Calculated properties

| compound | space group | system | method | remark | result | expt. |
|---|---|---|---|---|---|---|
| cubic VNi7 | Fm-3m | +3% biaxial strain parallel to (001), zero out-of-plane strain | PBEsol | - | density of states within about 0.2 eV of the Fermi level 1.308 states/eV per atom; spin polarisation near the Fermi level -48.54 %; largest spin moment on one atom 0.759 μB; energy relative to the unstrained cell 26.11 meV/atom; mean in-plane stress, positive in tension 12.84 GPa | - |
| tetragonal PdAu2Zn5 | I4/mmm | under 12 GPa pressure | r2SCAN | - | change in volume -7.151 % | - |
| hcp yttrium | - | - | BEEF-vdW | - | theoretical band gap 0.00 eV | band gap = 0 eV (α, a metal, no gap) |
| tetragonal Ti4MnCu3 | P4/mmm | - | RPA@PBEsol | doubtful: it includes the strain energy of another functional's geometry | energy of formation -0.13 eV per atom | - |
| SiNH6F | R3m | at 1 GPa | HSE06+D3 | - | volume 9.7 Å³ per atom | - |
| trigonal plutonium(III) oxysulfide | P-3m1 | - | WC | - | net moment 2.00 μB per atom | - |
| Mn5CoSi6 | Immm | - | HSE06 | not the ground state | theoretical band gap 0.00 eV | - |
| fcc Ar | Fm-3m | - | HSE06+D3 | - | theoretical smallest direct gap 10.19 eV; shear modulus (Hill average) 1.10 GPa; Young's modulus (Hill average) 2.83 GPa; elastic constant C11 3.09 GPa; elastic constant C12 1.82 GPa; elastic constant C44 1.58 GPa | band gap = 14.2 eV (exciton series limit in absorption and reflection), shear modulus = 1 GPa (solid, 76.8 K, Hill average of single-crystal elastic constants), Young's modulus = 3.5 GPa (solid, 0 K), C11 = 2.77 GPa (solid, single crystal, 80 K), C12 = 1.83 GPa (solid, single crystal, 0 K, ultrasonic pulse echo), C44 = 1.17 GPa (single crystal, 82 K, Brillouin scattering) |
| trigonal NbMoTe4 | P-3m1 | +1% (0001) biaxial strain | HSE06 | - | density of states within about 0.4 eV of the Fermi level 0.342 states/eV per atom | - |
| vacancy-ordered double perovskite potassium chlorostannate | Fm-3m | - | HSE03 | - | theoretical smallest direct gap 3.515 eV | - |
| tetragonal Rb2SnH5F | I4mm | under uniaxial strain of +2.25% in the [100] direction, other dimensions fixed | r2SCAN | - | onset of strong absorption (10 per μm) 4.989 eV; reflectance at 589 nm 7.153 %; refractive index at 589 nm 1.730; extinction coefficient at 589 nm 0.000; refractive index at 193 nm 2.220; extinction coefficient at 193 nm 0.817 | - |
| cubic bismuth monotelluride | Fm-3m | +0.75% (001) biaxial strain | r2SCAN | - | density 8.159 g/cm³; mean distance to the nearest neighbour 3.226 Å; shortest distance from Te to its first shell of neighbours 3.226 Å; longest distance from Te to its first shell of neighbours 3.258 Å; strain normal to the (001) plane -0.256 % | unstrained BiTe (tsumoite, P-3m1): density = 8.16 g/cm³ (natural mineral, directly measured) |
| trigonal CoCu | P-3m1 | - | PBEsol | - | net moment 0.80 μB per atom | - |
| Sc5FeAg4 | P4/mmm | - | optB86b-vdW | doubtful: it includes the strain energy of another functional's geometry | energy of formation -0.27 eV per atom | - |
| Al4SiC4 | P63mc | at 3 GPa | r2SCAN | - | hole mass (harmonic mean over directions) 1.088 m_e | - |
| Hf4C2AsSe | P-6m2 | -2.25% biaxial strain in the (0001) plane, other dimensions held | r2SCAN | - | theoretical band gap 0.00 eV | - |